Task: estimate the r2SCAN result for α-germanium monotelluride.
Answer: heat of formation -0.03 eV per atom
Measurements on it find a formation enthalpy of -7.8 kcal/mol (298 K).

Q: What does HSE06 give for KY(TeO3)2 (Pnma)?
A: The calculated minimum direct energy gap is 4.43 eV.

Task: estimate the HSEsol result for CdI2-type manganese diiodide.
Answer: calculated band gap 3.55 eV
In the lab, MnI2 (P-3m1) shows a band gap of 4.4 eV (film, 1 layer, scanning tunnelling microscopy and spectroscopy).

Q: What does SCAN give for Rh2Si (Pnma)?
A: The average volume per atom is 12.9 Å³ per atom.

Task: estimate the PBEsol result for sodium cobalt oxide (Na7Co2O6) (C2/c).
Answer: calculated band gap 0.00 eV

Task: estimate the r2SCAN+D3 result for the W-Al compound WAl4 (Cm).
Answer: lattice parameter a 5.216 Å, b 17.600 Å, c-axis lattice parameter 5.170 Å and lattice parameter β 99.64 deg

Task: estimate the G0W0@HSE06 result for orthorhombic zinc silicon nitride (Pna21) (on the r2SCAN structure).
Answer: calculated band gap 5.56 eV

Task: estimate the PBE0 result for cesium cadmium telluride (Cs2Cd3Te4) (Ibam) (on the r2SCAN+rVV10 structure).
Answer: calculated minimum direct energy gap 3.12 eV
Experiment gives it a band gap of 2.45 eV (direct).

Q: What does SCAN give for cubic calcium zirconium oxide?
A: The average volume per atom is 13.9 Å³ per atom.
In experiments on it, the volume is 12.99 Å³/atom (diffraction).

Q: What does MS2 give for löllingite-type ruthenium diarsenide?
A: The lattice parameter a is 5.410 Å, the b is 6.179 Å and the c-axis lattice parameter is 2.956 Å.
When RuAs2 (Pnnm) is measured, a = 5.41, b = 6.17 Å (on the paper's own axes).

Task: estimate the B3LYP result for zinc cobaltite (ZnCo2O4) (Fd-3m).
Answer: calculated band gap 4.08 eV
When ZnCo2O4 (Fd-3m) is measured, the band gap is 1.3 eV (film, x-ray photoemission and absorption with optical spectroscopy).

Q: What does revPBE+D3 give for wurtzite MgTe (P63mc)?
A: The average volume per atom is 32.4 Å³ per atom.
Measurements on it find a volume of 33.00 Å³/atom (diffraction).

Q: What does optB88-vdW give for cesium copper sulfide (CsCuS6) (P-1)?
A: The heat of formation is -0.40 eV per atom.

Q: What does PET-MAD (a learned potential that was trained on r2SCAN), at its own relaxed structure and not DFT's give for lithium fluoride (LiF) (Fm-3m)?
A: The heat of formation is -3.18 eV per atom.
When it is measured, the formation enthalpy is -616 kJ/mol (298 K).

Task: estimate the HSE06 result for rock-salt titanium monocarbide.
Answer: elastic constant C33 556 GPa, elastic constant C44 205 GPa and elastic constant C66 205 GPa
Measurements on it find a C44 of 175 GPa (NaCl structure).

Task: estimate the PBE result for MnBr2 (P-3m1).
Answer: heat of formation -0.79 eV per atom
When MnBr2 (P-3m1) is measured, the formation enthalpy is -379 kJ/mol (trigonal, 298 K).

Task: estimate the BEEF-vdW, with its ensemble's spread result for full-Heusler Pd2MnSn.
Answer: heat of formation -0.44 eV per atom

Task: estimate the optB88-vdW result for vanadium (V) (Im-3m).
Answer: bulk modulus K 186 GPa
Measurements on it find a bulk modulus of 160 GPa (bcc).

Task: estimate the AM05 result for alpha-PdSn2.
Answer: average volume per atom 21.4 Å³ per atom
Experiment gives it a volume of 21.37 Å³/atom (diffraction).

Q: What does HSEsol give for monoclinic magnesium tungsten oxide?
A: The bulk modulus K is 154 GPa.
In the lab, it shows a bulk modulus of 160 GPa (wolframite, powder, high-pressure x-ray diffraction).

Task: estimate the PBE+D3 result for Ca10Ge16B6O51 (Pba2).
Answer: heat of formation -2.29 eV per atom

Q: What does SCAN give for manganese bismuth telluride (Bi2MnTe4) (R-3m)?
A: The average volume per atom is 32.1 Å³ per atom.
Experimentally, it has a volume of 31.69 Å³/atom (diffraction).

Task: estimate the HSEsol result for CsCl-type YCu.
Answer: heat of formation -0.22 eV per atom
Experimentally, it has a formation enthalpy of -0.2 eV/atom.

Task: estimate the PBE0 result for bismuth iron molybdate (Bi3FeMo2O12) (C2/c).
Answer: calculated minimum direct energy gap 4.41 eV

Task: estimate the HSEsol result for rock-salt rubidium chloride (Fm-3m).
Answer: lattice parameter a 6.539 Å
Experiment gives it a = 6.56 Å (NaCl type (B1)).

Q: What does rVV10 give for rock-salt hafnium monocarbide (Fm-3m)?
A: The bulk modulus K is 235 GPa.
Measurements on it find a bulk modulus of 241 GPa (298 K).

Q: What does LDA give for alpha-tungsten monoboride (I41/amd)?
A: The lattice parameter a is 3.101 Å and the c-axis lattice parameter is 16.772 Å.
Experimentally, WB (I41/amd) has a = 3.115, c = 16.93 Å (diffraction).

Q: What does r2SCAN+D3 give for Ca3Fe2Si3O12 (Ia-3d)?
A: The lattice parameter a is 12.026 Å.
In the lab, it shows a = 12.02 Å (andradite).

Q: What does HSE06+D3 give for alpha-lithium orthoborate?
A: The average volume per atom is 8.2 Å³ per atom.
When Li3BO3 (P21/c) is measured, the volume is 8.74 Å³/atom (diffraction).

Q: What does rVV10 give for bismuth-I?
A: The lattice parameter a is 4.632 Å and the c-axis lattice parameter is 12.072 Å.
Measurements on it find a = 4.55, c = 11.862 Å (rhombohedral).

Task: estimate the optB88-vdW result for CeVO4 (I41/amd).
Answer: heat of formation -3.22 eV per atom

Q: What does revPBE give for melilite-type Ca2ZnSi2O7?
A: The static dielectric constant ε_0 is 14.1.
In the lab, Ca2ZnSi2O7 (P-421m) shows a static permittivity of 11 (polycrystal, microwave measurement).